crystal & symmetry & functional & result & lab value \\
\hline
tetragonal LaAc$_{4}$N$_{5}$ & I4, #79 & r²SCAN & electron mass m* in the basal (ab) plane 0.24 m0; electron effective mass m$_{e}$* along the c direction 1.4 m0 & - \\
monoclinic Li$_{3}$NpS$_{4}$ & P2/c, #13 & r²SCAN & avg. Bader charge (Li) 0.91 e; avg. Bader charge (Np) 2.01 e; avg. Bader charge (S) -1.18 e & - \\
Ag2In2GeS6 & Cc & r²SCAN & elastic stiffness constant C$_{11}$ 67.1 GPa; elastic stiffness constant C$_{12}$ 28.9 GPa; elastic stiffness constant C$_{13}$ 20.4 GPa; elastic stiffness constant C$_{22}$ 52.4 GPa; elastic stiffness constant C$_{23}$ 25.7 GPa; elastic stiffness constant C$_{33}$ 62.5 GPa & - \\
rhombohedral Ni$_{7}$(TeO$_{3}$)$_{6}$Cl$_{2}$ & R$\bar{3}$, #148 & r2SCAN+U & mean atomic volume 14.8 Å3/atom & volume 14.63 Å³/atom (293 K, diffraction) \\
monoclinic RbKCoO$_{3}$ & P2$_{1}$/m, #11 & r2SCAN+U & mean atomic volume 15.8 Å3/atom & - \\
monoclinic C$_{4}$H$_{14}$Ga$_{2}$N$_{2}$Se$_{5}$ & C2/c, #15 & r2SCAN+rVV10 & crystallographic density D$_{x}$ 2.97 g/cm³ & - \\
rhombohedral MgNi$_{3}$Sn$_{3}$ & R$\bar{3}$, #148 & r²SCAN & E$_{form}$ -0.16 eV per atom & - \\
monoclinic Ag$_{2}$ZnGa$_{8}$ & C2/m, #12 & r²SCAN & average Bader volume of Ag 20.6 Å^3; average Bader volume of Zn 14.2 Å^3; average Bader volume of Ga 18.9 Å^3 & - \\
rhombohedral Y$_{2}$SnAs & R$\bar{3}$m, #166 & r2SCAN+rVV10 & interband imaginary permittivity ε″ at 0.5 eV 4.6; interband imaginary permittivity ε″ at 0.75 eV 28; interband imaginary permittivity ε″ at 1 eV 28; interband imaginary permittivity ε″ at 1.25 eV 15; interband imaginary permittivity ε″ at 1.5 eV 13; interband imaginary permittivity ε″ at 2 eV 9.8 & - \\
BaCeCuSeS2 & Cmcm & r2SCAN+rVV10 & avg. Bader charge (Ba) 1.48 e; avg. Bader charge (Ce) 1.82 e; avg. Bader charge (Cu) 0.35 e; avg. Bader charge (Se) -1.15 e; avg. Bader charge (S) -1.25 e & - \\
orthorhombic Pd$_{8}$Bi$_{2}$P & Immm, #71 & r²SCAN & reflectivity (450 nm) 46 %; reflectivity (550 nm) 55 %; reflectivity (633 nm) 58 %; reflectivity (650 nm) 59 % & - \\
orthorhombic C$_{9}$H$_{9}$ClO & Fdd2, #43 & r2SCAN+rVV10 & E$_{form}$ -0.17 eV per atom & - \\
Sr3AsN & Pnma & r2SCAN+rVV10 & shear modulus of elasticity 33.8 GPa; tensile modulus 83.5 GPa; Poisson's ratio 0.24; crystallographic density D$_{x}$ 4.49 g/cm³; hydrostatic bulk modulus 52.4 GPa; universal anisotropic index 0.12 & - \\
monoclinic AgCoF$_{4}$ & P2$_{1}$/c, #14 & HSE & computed E$_{g}$ (direct) 1.92 eV & - \\
K3NaCu2P2 & Pm & r2SCAN shifted to the HSE06 gap & computed absorption onset relative to the band gap 0.33 eV; E$_{onset}$ (direct absorption, α = 10/μm) 2.26 eV; ideal solar conversion efficiency of a 0.5 micron thick PV cell without phonon-assisted absorption 18.5 % & - \\
hexagonal YScGa & P$\bar{6}$2m, #189 & r²SCAN & DOS at the Fermi level 0.53 per eV per atom & - \\